| Formula | Space group | Case | measured | Functional | Remark | Magnetization M [Bohr magnetons per atom] |
|---|---|---|---|---|---|---|
| kagome LuMn6Sn6 | P6/mmm | spins alternating (10-11) planes | - | PBEsol | - | 0.0 |
| NiPt | R-3m | - | Ni0.5Pt0.5 (alloy, Fm-3m): saturation moment per atom = 0.22 μB (average moment per atom) | PBE | - | 0.5 |
| KLaRu2O6 | I-42m | - | - | LDA | - | 0.3 |
| MgMnV4O8 | Imm2 | - | - | PBE+U | - | 0.4 |
| WVS2Te2 | P-6m2 | keeping the WMoS2Te2 lattice | - | PBE | - | 0.2 |
| VSn2S5Se | P3m1 | - | - | r2SCAN+rVV10 | - | 0.1 |
| Co3Cu3Al2 | R-3m | keeping the Ru3Cu3Al2 lattice | - | PBE | - | 0.6 |
| CdI2-type VTe2 | - | ε_[0001] = +2%, uniaxial | - | LDA (VWN) | - | 0.0 |
| Mn2CuAuIn8 | P422 | ε_[110] = -2%, uniaxial | - | PBE | - | 0.0 |
| Ir2CoPtAl4 | Cmmm | - | - | LDA | - | 0.1 |
| FeSb2 | Pnnm | - | - | r2SCAN | - | 0.4 |
| Fe2SeTe | - | sheet | - | PBEsol | - | 0.9 |
| Sr2HfRuO6 | P4/mmm | - | - | rVV10 | - | 0.2 |
| NbMoCo6 | P4/mmm | - | - | TPSS | - | 0.3 |
| ZnCNi3 | Pm-3m | keeping the MgCNi3 lattice | - | PBEsol | - | 0.0 |
| MnFe2Pd4Pt5 | Pmm2 | - | - | TPSS | - | 1.1 |
| ScVSe2Te2 | P-6m2 | +1% isotropic strain within the (0001) plane | - | PBE+D3(BJ) | - | 0.1 |
| LiAlFe4Se8 | F-43m | keeping the LiAlCo4Se8 lattice | - | WC | - | 0.3 |
| MnZn2Ta2O8 | C2/c | - | - | r2SCAN | - | 0.0 |
| V3Fe3Ga2C2 | P-4m2 | - | - | RPBE | - | 0.5 |
| CrVO3 | R32 | +2% isotropic strain within the (0001) plane | - | WC | - | 0.0 |
| Sr2CrVO6 | P4/mmm | - | - | PBEsol | not the ground state | 0.2 |
| NbWV2S8 | P-6m2 | antiferromagnetic order between adjacent (0001) planes | - | LDA | - | 0.0 |
| GdYN2 | P4/mmm | - | - | LDA | - | 1.7 |
| RbSrVO3 | Cmce | - | - | PBE+U | - | 0.0 |
| PbCo2CO | Fmmm | keeping the BaCo2CO lattice | - | PBE | - | 0.1 |
| LaScNiO4 | I4mm | at p = 2 GPa | - | PBEsol | - | 0.1 |
| YMn6Sn6 | P6/mmm | ε_[0001] = +1.2%, uniaxial | - | WC | - | 1.0 |
| TaCrN2 | P-6m2 | - | - | PBE | - | 0.2 |
| CoPt2Cu2 | R3m | ε_[11-20] = -3%, uniaxial | - | PBEsol | - | 0.4 |
| HCrO2 | Pm | ε_[001] = -1.2%, uniaxial | - | RPBE | - | 0.0 |
| Mn4HgPb | P-6m2 | -1.2% biaxial strain in the (10-10) plane | - | revTPSS | - | 0.0 |